DFT results

* cubic Nb3Au (space group Pm-3n): r2SCAN+rVV10 site-resolved spin magnetic moment of Nb 0.12 μ_B
* triclinic NaYbP2S6 (space group P-1): HSE06+D3 computed bandgap 1.70 eV
* zinc-blende cuprous chloride (space group F-43m), on the r2SCAN structure: r2SCAN with independent particles and HSE06's gap ε∞ 4.02; vs experimental value: electronic permittivity 3.7
* β-cobalt aluminide: OFR2 C33 337 GPa, C44 159 GPa, C66 159 GPa
* wolframite-type manganese molybdate: PBE+U a 4.884 Å, unit-cell edge length b 5.884 Å, cell parameter along the c axis 5.003 Å, lattice angle β 90.52 deg
* α-zirconium tungstate: PBE0 C33 157 GPa, C44 29.8 GPa, C66 29.8 GPa; vs experimental value: C44 27.4 GPa (alpha, cubic, 300 K, resonant ultrasound)
* cubic Ag7AsS6 (space group P2_13): HSE06+D3 volume 19.7 Å3/atom; vs experimental value: volume 20.52 Å³/atom (diffraction)
* D022 vanadium trialuminide: PBEsol site-resolved spin magnetic moment of V 0.00 μ_B
* rock-salt quicklime: r2SCAN highest vibrational frequency at Γ including longitudinal-transverse optical splitting 566 cm⁻¹, νLO(Γ) 566 cm⁻¹; vs experimental value: zone-centre LO phonon 577 cm⁻¹
* monoclinic Na2ZnGe2S6 (space group Cc): HSE06 (remark: it relaxed far from the starting structure) formation energy -0.81 eV/atom
* cubic zinc chromite (space group Fd-3m): BEEF-vdW a 8.431 Å; vs experimental value: a = 8.352 Å (zincochromite, spinel type)
* hcp Co (space group P63/mmc): vdW-DF2 G_iso 81.6 GPa, isotropic Young's modulus 212 GPa, polycrystalline Poisson's ratio ν 0.300, C11 289 GPa, C12 142 GPa, C13 100 GPa; vs experimental value: shear modulus 78.5 GPa (298 K), Young's modulus 207 GPa (hcp), Poisson's ratio 0.32 (α (hexagonal)), C11 307.1 GPa (hcp, single crystal, 298 K, adiabatic), C12 165 GPa (hcp, single crystal, 298 K, adiabatic), C13 102.7 GPa (hcp, single crystal, 298 K)
* orthorhombic dicobalt silicide (space group Pnma): HSE06+D3 (remark: in its own antiferromagnetic order) magnetization M 0.00 Bohr magnetons per atom
* zircon-type erbium orthovanadate: r2SCAN incompressibility 150 GPa; vs experimental value: bulk modulus 136 GPa (from Brillouin-scattering elastic constants)
* BaMnF4 (space group Cmc21): HSE06+D3 C33 71.6 GPa, C44 20.5 GPa, C66 23.3 GPa
* orthorhombic α-copper thiocyanate: rVV10 formation energy 0.14 eV/atom